Computed values

crystal & symmetry & system & theory & remark & theoretical VBM–CBM gap [eV] & experimental value \\
\hline
Heusler Co2MnGa & Fm-3m & +3% uniaxial strain along [110] & PBEsol & - & 0.0 & unstrained Co2MnGa (L2_1 full Heusler, Fm-3m): band gap 0 eV (metallic, no gap) \\
MoReSe$_4$ & - & 2D form, +0.5% biaxial strain in its plane & r²SCAN & - & 0.0 & - \\
Sc$_2$O$_2$Te & I4/mmm, #139 & +2% uniaxial strain along [001] & PW91 & doubtful: the gap is so narrow that the bands may be crossed or inverted & 0.1 & - \\
PdAgCuIn & P3m1, #156 & - & LDA & - & 0.0 & - \\
wurtzite carborundum & - & -1% biaxial strain in the (0001) plane & HSE06@PBE & - & 3.1 & unstrained SiC (2H, P63mc): band gap 3.3 eV (298 K, indirect, approximate) \\
BiGaN2 & P3m1 & - & HSE06 & - & 0.0 & - \\
ilmenite-type magnesium metastannate & R$\bar{3}$, #148 & R-3 order with 25% unlike pairs & HSE06@PBE & - & 4.4 & MgSnO3 (phase not stated): optical gap 3.38 eV (film, direct allowed, spray-deposited from 1:1 Mg:Sn solution, annealed at 500 C, Tauc plot) \\
Hf2Nb2C3N & R3m & - & PBEsol & - & 0.0 & - \\
SnSi$_2$GeO$_8$ & P$\bar{4}$m2, #115 & - & SCAN & - & 4.0 & - \\
Ta$_2$SbVO$_{10}$ & Pm, #6 & at 10 GPa & PBE & - & 0.9 & - \\
Ca$_3$SnBr$_8$ & P3m1, #156 & - & HSE06@PBE & - & 3.1 & - \\
ordered Zr$_{0.75}$Hf$_{0.25}$O$_2$ & P4/mmm, #123 & at 1.5 GPa & HSE06@PBE & - & 5.4 & - \\
TiGe$_2$O$_6$ & C2, #5 & -3% biaxial strain in the (010) plane & HSE06 & - & 5.9 & - \\
rhodochrosite (manganous carbonate) & - & +3% shear strain between [0001] and [11-20] & LDA & not the ground state & 1.9 & - \\
CoMnCSe & Pmn2$_1$, #31 & on the lattice of CoMnCTe & r²SCAN & doubtful & 0.0 & - \\
Ca2N & R-3m & - & LAK & - & 0.0 & - \\